First-principles data

Task: estimate the DFT-PBEsol result for Cs1 Ir1 S2 [R3m, no. 160].
Answer: minimum optical phonon frequency ω_min at the Γ point (imaginary modes negative) 67.45 cm^-1, ⟨ε∞⟩ 9.558, mean phonon thermal conductivity κph at a temperature of 300 K 12.48 W/(m·K), phonon thermal conductivity κph in the plane normal to c at room temperature 17.03 W/(m·K), κL along the c axis at room temperature 3.384 W/(m·K) and κl,avg (300 K, no isotope scattering) 12.63 W/(m·K)

Q: What does DFT (LDA) give for Cd1 P1 Sb3 Si2 Zn1 [P1, no. 1]?
A: The formation energy from the elements is 0.0 eV per atom.

Task: estimate the HISS result for Ru1 Si1 V1 [I4mm, no. 107].
Answer: D(E) averaged from about 0.2 eV below to about 0.2 eV above EF 0.462 states/eV per atom and average Fermi velocity 4.541 10⁵ m/s

Task: estimate the TPSS result for Ni2In-type calcium hydride (relaxed from P63/mmc).
Answer: formation energy from the elements -0.6 eV per atom
Experimentally, CaH2 (Pnma) has a formation enthalpy of -186.2 kJ/mol (298 K).

Q: What does DFT-HSE06 give for Cd2 S1 Te3 Zn2 [C2, no. 5]?
A: The bulk elastic modulus is 48 GPa.

Q: What does DFT (LDA) give for MnP-type vanadium monosulfide ([001]–[100] shear strain: +2.25%)?
A: The D(E) averaged from about 0.2 eV below to about 0.2 eV above EF is 0.897 states/eV per atom, the strain energy Es is 3.218 meV per atom and the shearing stress is 3.562 GPa.

Task: estimate the DFT-HSE06 result for HgPbSSe [P63mc] (remark: without LO-TO splitting).
Answer: highest Γ-point phonon frequency 199 cm^-1

Task: estimate the PET-OMat-S+D3(BJ) (machine-learned potential) result for skippenite (Bi2Se2Te) (ε_biax = +1.5% in the (0001) plane).
Answer: volume 30 Å^3/atom
Experiment gives unstrained Bi2Se2Te (R-3m) a volume of 29.43 Å³/atom (diffraction).

Q: What does DFT-HSE06 give for S4 Se1 Te1 Y4 [C2/m, no. 12]?
A: The density ρ is 3.966 g cm⁻³, the mean NN distance is 2.754 angstrom, the a-axis lattice constant is 6.751 angstrom, the length of lattice vector b is 13.12 angstrom, the cell length c is 6.752 angstrom and the conventional unit-cell parameter β is 104.8 °.

Q: What does DFT-HSE06 give for Si5CGe4 [I-4m2] (at 6 GPa)?
A: The volume is 18 Å^3/atom.

Task: estimate the DFT-r2SCAN result for Br4 Cl1 Hf2 I1 [Pm, no. 6] (remark: doubtful: it includes the strain energy of another functional's geometry).
Answer: formation energy from the elements -1.6 eV per atom

Q: What does LAK give for PdSn [P63/mmc]?
A: The volume is 22 Å^3/atom.
In the lab, PdSn (Pnma) shows a volume of 18.74 Å³/atom (diffraction).

Task: estimate the BLYP+D3 result for Ba1 In1 P1 [P3m1, no. 156].
Answer: volume 32 Å^3/atom

Task: estimate the DFT-PBEsol result for Hf1 Ta2 W3 [P-3m1, no. 164].
Answer: formation energy from the elements 0.0 eV per atom

Task: estimate the BEEF-vdW result for As1 Nb3 [Pm-3n, no. 223].
Answer: volume 17 Å^3/atom
Experimentally, As1 Nb3 (P42/n) has a volume of 17.22 Å³/atom (diffraction).

Task: estimate the DFT-PBEsol result for Al2 Ga2 La1 [Fmmm, no. 69].
Answer: volume 20 Å^3/atom

Task: estimate the MACE-MPA-0 (machine-learned potential) result for Cd1 Hg2 S3 Te1 Zn1 [Amm2, no. 38].
Answer: arithmetic mean of the Voigt and Reuss shear moduli 14.84 GPa, VRH Young's modulus 40.11 GPa, maximum phonon frequency at Γ (simulation cell) 247.8 cm^-1, energy of mixing ΔE_mix (reference states: CdHg2ZnTe4 and CdHg2ZnS4, both in space group Amm2) 14.77 meV per atom, ν (Hill average) 0.352 and aggregate compressional wave velocity VP 3.270 km s⁻¹

Q: What does DFT (LDA) give for barium disilicide [P6/mmm, no. 191]?
A: The minimum optical phonon frequency ω_min at the Γ point (imaginary modes negative) is -84.02 cm^-1.

Q: What does DFT-HSE06 give for SiGeO4 [P1] (remark: without LO-TO splitting)?
A: The highest Γ-point phonon frequency is 1130 cm^-1.

Task: estimate the DFT-HSE06 result for Cu5 Sn2 [P4/mmm, no. 123] (same cell size and shape as Pt5Sn2).
Answer: theoretical band gap Eg 0.0 eV

Task: estimate the DFT-r2SCAN result for Be1 Ge1 Os1 [I4mm, no. 107].
Answer: volume 12 Å^3/atom

Q: What does DFT-HSE06 give for Al4SbN3 [P21]?
A: The volume is 14 Å^3/atom.

Q: What does DFT-PBEsol give for Cd4 Mg1 Se2 Te3 [Imm2, no. 44]?
A: The CBM effective mass is 0.08 m_e.

Q: What does PBE0 give for β-vanadia?
A: The theoretical direct gap Eg,dir is 3.961 eV.
When V2O5 (Pmmn) is measured, the smallest direct gap is 2.3 eV (powder, diffuse reflectance).